PBE0 run on hexagonal GeSb4Te7 (P-3m1) finished: calculated maximum bandgap in the neighbourhood of the Fermi energy = 0.931 eV, calculated energy gap between occupied and unoccupied states = 0.931 eV; vs experimental value: GeSb4Te7 (amorphous): optical gap 0.5 eV (film, optical transmission)
PBEsol0 run on WMo3S3Se5 (Cm) finished: calculated maximum bandgap in the neighbourhood of the Fermi energy = 2.070 eV, calculated energy gap between occupied and unoccupied states = 2.070 eV
r2SCAN meta-GGA run on Zn2HgSeTe2 (P1), neutral missing Se atom (site 1 of 2), 24-atom simulation cell finished: calculated maximum bandgap in the neighbourhood of the Fermi energy = 0.882 eV, calculated energy gap between occupied and unoccupied states = 0.882 eV
r2SCAN+D3(BJ) run on ordered Hf0.5Zr0.5S0.5Se1.5 (P2/m), Cl incorporated on the Se sublattice (site 2 of 3), 1-in-12 replacement finished: calculated maximum bandgap in the neighbourhood of the Fermi energy = 0.726 eV, calculated energy gap between occupied and unoccupied states = 0.000 eV
HSE06 hybrid DFT run on chalcopyrite SnZnAs2 (I-42d), Mg incorporated on the Zn sublattice, 1-in-8 replacement finished: calculated maximum bandgap in the neighbourhood of the Fermi energy = 0.720 eV, calculated energy gap between occupied and unoccupied states = 0.720 eV; vs experimental value: undoped SnZnAs2 (I-42d): band gap 0.73 eV
HSE06 hybrid DFT run on Na2Nb2Se3S (P3m1), neutral S interstitial, 32-atom cell finished: calculated maximum bandgap in the neighbourhood of the Fermi energy = 0.962 eV, calculated energy gap between occupied and unoccupied states = 0.962 eV
TM run on AuLaSTe (Pbcm), As incorporated on the S sublattice, 1-in-8 replacement finished: calculated maximum bandgap in the neighbourhood of the Fermi energy = 0.552 eV, calculated energy gap between occupied and unoccupied states = 0.000 eV
SOGGA11 run on Sr2Sb2O7 (Imma) finished: calculated maximum bandgap in the neighbourhood of the Fermi energy = 2.370 eV, calculated energy gap between occupied and unoccupied states = 2.370 eV; vs experimental value: band gap 4.0 eV (weberite)
GW (G0W0 from r2SCAN) run on ordered Sn0.125Ge0.75Si0.125 (I-4), C incorporated on the Ge sublattice (site 3 of 3), 1-in-24 replacement (remark: doubtful) finished: calculated maximum bandgap in the neighbourhood of the Fermi energy = 0.554 eV, calculated energy gap between occupied and unoccupied states = 0.554 eV
GW (G0W0 from r2SCAN) run on H6Cu3ZnO6Cl2 (P-3m1), neutral Zn-on-Cu antisite, 36-atom cell (remark: doubtful) finished: calculated maximum bandgap in the neighbourhood of the Fermi energy = 3.654 eV
GW (G0W0 from r2SCAN) run on 1T-HfSe2, Re incorporated on the Hf sublattice, 1-in-18 replacement finished: calculated maximum bandgap in the neighbourhood of the Fermi energy = 0.982 eV, calculated energy gap between occupied and unoccupied states = 0.982 eV; vs experimental value: undoped HfSe2 (1T octahedral layered, P-3m1): band gap 1.13 eV
r2SCAN0 run on CoMgF5 (C2/c) (remark: not the ground state) finished: calculated maximum bandgap in the neighbourhood of the Fermi energy = 5.280 eV, calculated energy gap between occupied and unoccupied states = 5.280 eV, largest atomic spin magnetic moment = 3.402 μB
HISS run on PbB2ZrO6 (R-3), neutral missing O atom, 30-atom simulation cell finished: calculated maximum bandgap in the neighbourhood of the Fermi energy = 3.484 eV, calculated energy gap between occupied and unoccupied states = 3.484 eV
HSE06 hybrid DFT run on Al6P2As3Sb (P3m1), neutral P-on-As antisite defect (site 3 of 3), 48-atom simulation cell finished: calculated maximum bandgap in the neighbourhood of the Fermi energy = 1.104 eV, calculated energy gap between occupied and unoccupied states = 1.104 eV
HSE06 hybrid DFT run on BiSrO2Cl (P21/m), neutral missing O atom (3-fold site), 30-atom simulation cell finished: calculated maximum bandgap in the neighbourhood of the Fermi energy = 2.468 eV, calculated energy gap between occupied and unoccupied states = 2.468 eV; vs experimental value: undoped BiSrO2Cl (Cmcm): band gap 3.5 eV (powder)
DD-r2SCANH run on LaVO4 (P21/c), Ru substituting for V, 1 in 4 finished: calculated maximum bandgap in the neighbourhood of the Fermi energy = 3.137 eV, calculated energy gap between occupied and unoccupied states = 3.137 eV, M_tot per cell = 1 μB, largest atomic spin magnetic moment = 0.552 μB; vs experimental value: undoped LaVO4 (monoclinic monazite, P21/c): band gap 3.5 eV (powder)
HSE06 hybrid DFT run on CdSiPAs (I212121) finished: calculated maximum bandgap in the neighbourhood of the Fermi energy = 1.862 eV, calculated energy gap between occupied and unoccupied states = 1.862 eV
r2SCAN meta-GGA run on Ga3PAsSb (P-4m2), Bi substituting for As, 1 in 4 finished: calculated maximum bandgap in the neighbourhood of the Fermi energy = 0.474 eV, calculated energy gap between occupied and unoccupied states = 0.474 eV
DD-RSH-CAM run on CoSrO6At (P312), neutral H in an interstitial position, 27-atom simulation cell finished: calculated maximum bandgap in the neighbourhood of the Fermi energy = 2.426 eV, calculated energy gap between occupied and unoccupied states = 2.426 eV, M_tot per cell = 1 μB
TM run on SnS2 (R-3m) finished: calculated maximum bandgap in the neighbourhood of the Fermi energy = 1.186 eV, calculated energy gap between occupied and unoccupied states = 1.186 eV; vs experimental value: SnS2 (P-3m1): band gap 2.17 eV
RS-DDH run on In2Si2O7 (C2/m), Au substituting for In, 1 in 6 finished: calculated maximum bandgap in the neighbourhood of the Fermi energy = 4.030 eV, calculated energy gap between occupied and unoccupied states = 4.030 eV
HSE06 hybrid DFT run on In3GaAs4 (R3m), neutral F interstitial, 48-atom cell finished: calculated maximum bandgap in the neighbourhood of the Fermi energy = 0.309 eV, calculated energy gap between occupied and unoccupied states = 0.000 eV; vs experimental value: undoped In0.75Ga0.25As (alloy, F-43m): band gap 0.57 eV (12 K, band-to-band photoluminescence peak)
DFT-LDA run on CuSO3 (C2/m) finished: calculated maximum bandgap in the neighbourhood of the Fermi energy = 2.403 eV, calculated energy gap between occupied and unoccupied states = 0.405 eV
evGW0@r2SCAN run on SnPtS3Se (C2/m) finished: calculated maximum bandgap in the neighbourhood of the Fermi energy = 1.669 eV, calculated energy gap between occupied and unoccupied states = 1.669 eV